DFT results

Sr3AlO4F (I4/mcm) by HSE06+BSE => index of refraction at 589 nm (excitons included) 1.879
triclinic ScAl2YO6 (No. 1) by HSE06+BSE => index of refraction at 589 nm (excitons included) 1.992
rhombohedral IGZO (InGaZnO4) (No. 160), at 5 GPa by G0W0+BSE => index of refraction at 589 nm (excitons included) 2.000
orthorhombic magnesium gallate (MgGa2O4) (No. 63) by HSE06+BSE => index of refraction at 589 nm (excitons included) 1.993 [experimental value: MgGa2O4 (spinel, Fd-3m): refractive index 2 (single crystal, at 300 nm, ellipsometry)]
tetragonal ordered MgS0.8Te0.2 (No. 82) by HSE06+BSE => index of refraction at 589 nm (excitons included) 2.341
monoclinic Ga2Si2O7 (No. 12) by HSE06+BSE => index of refraction at 589 nm (excitons included) 1.874
yttrium orthoaluminate perovskite, -1.6% biaxial strain in the (001) plane by HSE06+BSE => index of refraction at 589 nm (excitons included) 2.036 [experimental value: unstrained YAlO3 (Pnma): refractive index 1.97 (mean index)]
orthorhombic lead(II) chloride by HSE06+BSE => index of refraction at 589 nm (excitons included) 2.484 [experimental value: refractive index 2.2 (cotunnite, at 589 nm)]
rhombohedral aluminum oxide (Al2O3) (No. 160), +1.5% biaxial strain in the (0001) plane by HSE06+BSE => index of refraction at 589 nm (excitons included) 1.851 [experimental value: unstrained Al2O3 (phase not stated): refractive index 1.77 (artificial alumina, 99.98% pure)]
beta-silicon nitride, +2% uniaxial strain along [0001] by HSE06+BSE => index of refraction at 589 nm (excitons included) 2.097 [experimental value: unstrained Si3N4 (β, P63/m): refractive index 2.02 (single crystal, at 589 nm, in the basal plane, immersion)]
tetragonal MgRb2SiS4 (No. 121) by HSE06+BSE => index of refraction at 589 nm (excitons included) 2.188
Y2AlGaO4S2 (I4mm) by HSE06+BSE => index of refraction at 589 nm (excitons included) 2.217
rhombohedral LAO, +1.2% uniaxial strain along [1-100] by HSE06+BSE => index of refraction at 589 nm (excitons included) 2.155 [experimental value: unstrained LaAlO3 (R-3c): refractive index 2 (at 1240 nm, spectroscopic ellipsometry)]
wurtzite BeS (P63mc) by HSE06+BSE => index of refraction at 589 nm (excitons included) 2.487
monoclinic AlCsSe2 (No. 15) by G0W0+BSE => index of refraction at 589 nm (excitons included) 2.032
B2NAs (I-42d), on the lattice of B2NP by HSE06+BSE => index of refraction at 589 nm (excitons included) 2.903